Calculated properties

GeCl3 in R-3; r2SCAN+D3(BJ); volume: 29.8 Å³/atom
Ca2ScAsO6 in Fm-3m, No. 225; MS-PBEl; volume: 11.8 Å³/atom
Cs2BaCdAs2 in P-4m2, No. 115; PBEsol; volume: 36.4 Å³/atom
Ca2MgGeN in P4/mmm, No. 123; SevenNet-l3i5 (machine-learned potential); volume: 20.0 Å³/atom
CuAuNiSn2 in P3m1, No. 156; TM; volume: 17.2 Å³/atom
LaInOSe2 in P4/nmm, No. 129; r2SCAN; volume: 23.0 Å³/atom
cubic CsPbCl3 in Pm-3m, +0.5% biaxial strain in the (001) plane; vdW-DF-C09; volume: 35.7 Å³/atom; vs measured: unstrained CsPbCl3 (Pm-3m): volume 35.22 Å³/atom (diffraction)
UFeS3 in Cmcm, +2.4% uniaxial strain along [001]; LDA; volume: 15.5 Å³/atom
palmierite-type Ba3Nb2O8 in R-3m, -0.5% biaxial strain in the (0001) plane; PET-OMat-S+D3(BJ) (machine-learned potential); volume: 17.7 Å³/atom; vs measured: unstrained Ba3Nb2O8 (R-3m): volume 17.29 Å³/atom (diffraction)
Pt2Al in Pnma, No. 62, biaxially strained by +1% in the (100) plane; PBEsol; volume: 14.6 Å³/atom
C12H8AgN5O3 in C2, No. 5; rVV10; volume: 10.8 Å³/atom; vs measured: volume 11.46 Å³/atom (293 K, diffraction)
Y3Co2Zn4 in P-6; r2SCAN; volume: 18.2 Å³/atom
Zn3WN4 in I-42m, No. 121; OFR2; volume: 12.1 Å³/atom
Ti5Ga in Cmmm; HSE06; volume: 16.6 Å³/atom
Zr2VCo2Cu in P21/m; r2SCAN+rVV10; volume: 14.4 Å³/atom
Ti5Mo3 in P4/mmm, No. 123; r2SCAN; volume: 16.3 Å³/atom
ZnMgSe2 in Pmc2_1, No. 26; HSE06; volume: 24.7 Å³/atom
Ca2NbO4 in I4/mmm, No. 139; r2SCAN; volume: 13.5 Å³/atom
Ca2Au5Al2 in P4/mmm, No. 123, biaxially strained by +1% in the (100) plane; PBEsol; volume: 19.9 Å³/atom
SrAgPb in P-62m, No. 189; HSE06; volume: 28.8 Å³/atom
Sn2C3 in Imm2; rev-vdW-DF2; volume: 13.7 Å³/atom
Cs4Rb4ZnHgBi4 in C2/m, No. 12, at 1 GPa; r2SCAN; volume: 50.0 Å³/atom
mercury telluride in P6_3/mmc, No. 194, at 4 GPa; vdW-DF2; volume: 35.9 Å³/atom; vs measured: HgTe (F-43m) at ambient pressure: volume 34.01 Å³/atom (diffraction)
InAl2B2As5 in C2, No. 5, ordering with Cm symmetry, 53% of pairs unlike; PBEsol; volume: 19.6 Å³/atom
TiNbCu4Al2 in P4/mmm, +1% biaxial strain in the (001) plane; PBEsol; volume: 13.6 Å³/atom
Pt7In3 in C2/m, +1.6% uniaxial strain along [010]; PBEsol; volume: 16.3 Å³/atom
ZnMg3S4 in P-43m; PBEsol; volume: 24.8 Å³/atom
Mn3Co2 in C2/c, No. 15; MACE-MPA-0 (machine-learned potential); volume: 10.6 Å³/atom
Sn2ZrSe4Te2 in P-3m1, No. 164; vdW-DF2; volume: 32.1 Å³/atom
Zr12In2BiPb in Fm-3, No. 202; r2SCAN; volume: 22.8 Å³/atom
Mn5Fe2Ni7 in P4/mmm, No. 123; HSE06; volume: 12.8 Å³/atom
carbon ditelluride in Cmce, No. 64, at 1.5 GPa; HSE06+D3(BJ); volume: 26.1 Å³/atom